First-principles data

Cs2PdF3Cl [Amm2] by HSE06 → volume 27.2 Å³ per atom
BaSrYSbO6 [I-4] by r2SCAN → volume 14.6 Å³ per atom
AgAu5Sn4Sb4 [P-1] by PET-OMAD-S (machine-learned potential) → volume 23.8 Å³ per atom
GeSi5 [C222] by PBEsol → volume 20.4 Å³ per atom
Ba6SbP5 [P31m] by r2SCAN → volume 35.3 Å³ per atom
ordered Hf0.5Ti0.5O2 [P-42_1m], (001) in-plane biaxial strain of +1% by PET-OMat-S (machine-learned potential) → volume 11.9 Å³ per atom
2H-TaS2 [P63/mmc] by HSE06+D3(BJ) → volume 18.4 Å³ per atom [expt.: volume 19.18 Å³/atom (diffraction)]
ZrPtS4 [P2/m], uniaxially strained by +0.5% along [001] by PET-OMat-S+D3(BJ) (machine-learned potential) → volume 20.0 Å³ per atom